{"formula": "C11H12FIN4O3", "sg": "P1", "xc": "r²SCAN+rVV10", "volume [Å3/atom]": 10, "measured": "volume = 10.30 Å³/atom (293 K, diffraction)"}
{"formula": "RbLiSO3·2H2O", "sg": "Cm", "xc": "DFT (r2SCAN)", "volume [Å3/atom]": 12}